First-principles data

| Crystal | Space group | Case | Theory | Volume [Å³ per atom] | experimental value |
|---|---|---|---|---|---|
| TaS3 | P21/m | - | rVV10 | 19 | TaS3 (C2/m): volume = 19.46 Å³/atom (293 K, diffraction) |
| Na3ClBr2 | P-3m1, No. 164 | - | SCAN | 25 | - |
| ReTa4 | I4/m, No. 87 | pressurized to 5 GPa | DFT (r2SCAN) | 17 | - |
| rosiaite-type PbSb2O6 | - | - | MACE-MPA-0 (machine-learned potential) | 15 | volume = 14.49 Å³/atom (diffraction) |
| Rh2Cr | Cm, No. 8 | - | DFT (r2SCAN) | 13 | - |
| AgLaCa | I4mm, No. 107 | - | DFT (PBEsol) | 30 | - |
| GaAlBi2ScN5 | Cm, No. 8 | - | hybrid DFT (HSE06) | 15 | - |
| C16H12N8O2 | P-1, No. 2 | - | r2SCAN+D3(BJ)-ATM | 10 | - |
| ZrTe3 | P4/mmm, No. 123 | - | revTPSS | 28 | ZrTe3 (P21/m): volume = 28.95 Å³/atom (293 K, diffraction) |
| AlN | F-43m | - | hybrid DFT (HSE06) | 10 | AlN (P63mc): volume = 10.43 Å³/atom (diffraction) |
| MnW2Ti | P4/nmm, No. 129 | (001) in-plane biaxial strain of +2.4% | DFT (PBEsol) | 15 | - |
| hexagonal diamond Si | P6_3/mmc, No. 194 | - | DFT (PBEsol) | 20 | Si (Fd-3m): volume = 20.02 Å³/atom (diffraction) |
| SnAgCuAu | Ama2, No. 40 | - | DFT (PBEsol) | 17 | - |
| La2Mg | I4/mmm, No. 139 | - | BEEF-vdW | 34 | - |
| Al3MnY3SiGe | P-6, No. 174 | ferromagnetically ordered | DFT (PBEsol) | 19 | - |
| VPrOSe2 | C2/m, No. 12 | (001) in-plane biaxial strain of -1.5% | DFT (PBEsol) | 17 | - |
| Zn2HgSn2Se5 | R3m, No. 160 | - | DFT (PBEsol) | 28 | - |
| Al5InPAs5 | Pmm2, No. 25 | - | SevenNet-l3i5+D3(BJ) (machine-learned potential) | 23 | - |
| Ag3Li2KO6 | C2/m, No. 12 | - | DFT (r2SCAN) | 13 | - |
| Ba2SeH2 | I4/mmm, No. 139 | ε_[100] = +0.8%, uniaxial | hybrid DFT (HSE06) | 24 | - |
| C8H6N2S6 | P2_1/c, No. 14 | pressurized to 2 GPa | r2SCAN+D3(BJ) | 12 | C8H6N2S6 (P21/c) at ambient pressure: volume = 13.60 Å³/atom (150 K, diffraction) |
| In5BP2As4 | P4mm | - | MACE-MPA-0 (machine-learned potential) | 22 | - |
| PdSn3 | Pmmn | - | DFT (PBEsol) | 23 | PdSn3 (Cmce): volume = 22.45 Å³/atom (diffraction) |
| Sn4Rh | P3_121, No. 152 | pressurized to 0.5 GPa | DFT (r2SCAN) | 23 | - |